We ran hybrid DFT (HSE06) on Ni5Au (P4/mmm) and found that its magnetic moment is 0.8 μB per atom.
When ScTiFe4 (F-43m, no. 216) is calculated with SOGGA (remark: doubtful), the magnetic moment is 0.9 μB per atom.
When PdNi2Al (P4/mmm, no. 123) (at 2.5 gigapascals) is calculated with hybrid DFT (HSE06), the magnetic moment is 0.3 μB per atom.
We ran AM05 on D019 Fe3Sn (P63/mmc) (+5.4% shear strain between [11-20] and [0001]) and found that its magnetic moment is 1.8 μB per atom. Measurements on Fe3Sn (P63/mmc) find a net moment of 1.7 μB/atom (at 2 K, by SQUID magnetometry, on a single crystal).
We ran hybrid DFT (HSE06) on CrWPt8Pd2 (Fmmm, no. 69) and found that its magnetic moment is 0.1 μB per atom.
We ran HISS on delafossite CuFeO2 (R-3m, no. 166) and found that its magnetic moment is 1.2 μB per atom. Measurements on it find a saturation moment per atom of 1.25 μB (delafossite, rhombohedral, powder, in a saturating field, 8 K, pulsed-field magnetization).
We ran MS-B86bl on Ni5Al (Cmmm, no. 65) (under uniaxial strain of -4.5% in the [001] direction, other dimensions fixed) and found that its magnetic moment is 0.3 μB per atom.
When D019 Mn3Ge (+1.2% biaxial strain parallel to (11-20)) is calculated with DFT (PBEsol), the magnetic moment is 1.1 μB per atom. Experiment gives unstrained Mn3Ge (D0_22, I4/mmm) a saturation moment per atom of 0.23 μB (298 K, composition Mn3.4Ge).
When NaLa2RuO6 (C2/m, no. 12) is calculated with hybrid DFT (HSE06) (remark: not the ground state), the magnetic moment is 0.3 μB per atom.
When inverse Heusler Fe2CoSi (+0.75% biaxial strain parallel to (001)) is calculated with SCAN, the magnetic moment is 1.3 μB per atom. Experimentally, unstrained Fe2CoSi (F-43m) has a saturation moment per atom of 1.22 μB (polycrystal, 5 K, SQUID magnetometry at 5 T).
When MnCu2Ga (P4/mmm, no. 123) is calculated with DFT (PBEsol) (remark: not the ground state), the magnetic moment is 0.6 μB per atom.
We ran LDA (VWN) on VNiC (P-62m, no. 189) and found that its magnetic moment is 0.0 μB per atom.